TiSi [Cmmm], (100) slab, 5.4 Å film by LDA (remark: doubtful: it includes the strain energy of another functional's geometry) → surface energy 2.0 J/m^2
Pd2AgSn2 [P3m1], Pd_{Ag} (q = 0) defect, 30-atom cell, from the pure elements by rev-vdW-DF2 (remark: doubtful: it includes the strain energy of another functional's geometry) → defect formation enthalpy ΔHf -0.4 eV
GeSSe, V_{Ge} (q = 0) defect in a sheet, 48-atom cell by PBE (remark: doubtful) → work function Φ 5.6 eV
Sr2TiFeO6 [P4/mmm], Pt_{Ti} defect, 1 in 4 by PBEsol → cell length a 3.850 Å, unit-cell parameter c 7.673 Å, mean dopant-site bond length (CN = 6) 1.977 Å, per-atom volume change ΔV/V0 0.546 %
rhombohedral Bi [R-3m], (11-20) surface, 6.8 Å film by PBEsol → mean nearest-neighbor separation 2.930 Å, slab thickness between the outermost nuclei 4.277 Å, minimum interatomic distance 2.848 Å
HfSnSiGeO8 [I-4m2], H_{i} (q = 0) defect, 24-atom cell, from the pure elements by MACE-MPA-0 (machine-learned potential) → defect formation enthalpy ΔHf -0.1 eV
BaMn2P2 [I4/mmm], (101) slab, 3.6 Å film by PBEsol → near-Fermi-level density of states (DOS, window half-width ≈ 0.2 eV) 0.902 states/eV per atom, spin polarisation in the vicinity of the Fermi level -57.98 %, maximum local spin moment 2.737 Bohr magnetons
La2YLuO6 [P3m1], Lu_{La} (q = 0) defect (site 1 of 2), 30-atom cell, from the pure elements by r²SCAN (remark: doubtful: it includes the strain energy of another functional's geometry) → defect formation enthalpy ΔHf -0.4 eV
NbSSe [Pm], V_{Nb} (q = 0) defect (next to 4 S and 2 Se), 36-atom cell, from the pure elements by PET-MAD-S 1.6 (machine-learned potential) (remark: doubtful: it includes the strain energy of another functional's geometry) → defect formation enthalpy ΔHf 5.2 eV
cristobalite-like boron phosphate, substitutional Zn on the B site, x_Zn = 12.5% by LDA → theoretical maximum gap around the Fermi energy 6.354 eV, theoretical ε(lowest unoccupied) − ε(highest occupied) 0.131 eV
orthorhombic SnSe [Pnma], nanosheet, 2 layers by rev-vdW-DF2 → cleavage energy Ecl 0.5 J/m^2
HfSn3O8 [Immm] by HSE06 → theoretical bandgap energy 3.5 eV
SbPO4 [P2_1/m], (010) slab, 7.3 Å film by PBEsol → conduction band minimum below the vacuum level 3.0 eV
In2GaAl2As5 [R3m] by PBEsol (remark: without LO-TO splitting) → highest optical phonon frequency at Γ 363 1/cm
NaHg2 [P6/mmm] by PBE → volume per atom 26 Å3/atom [measured: volume 23.58 Å³/atom (diffraction)]
Hf2TiCo3Ge2Si [Pm] by PBE (remark: doubtful) → maximum local spin moment 0.354 Bohr magnetons